Simulation summary

crystal  space group  method  calculated band gap [eV]  experiment
AgAlSiSe4  I-4  HSE06  2.94  -
ScSe2  C2/m  HSE06  0.91  -
Lu16V15O60(AsO4)  I-4m2  HSE06  4.54  -
spinel CdGa2O4  -  r2SCAN  2.35  band gap = 3.5 eV (powder, diffuse reflectance)